DFT results

Calculations on orthorhombic SnWO4 with DFT-PBEsol yield a volume of 13.6 Å³ per atom. As measured, it has a volume of 13.65 Å³/atom (diffraction).
With PET-OMat-S (machine-learned potential), we obtain for Pb2GeZnTe4 (Cmmm) a volume of 31.6 Å³ per atom.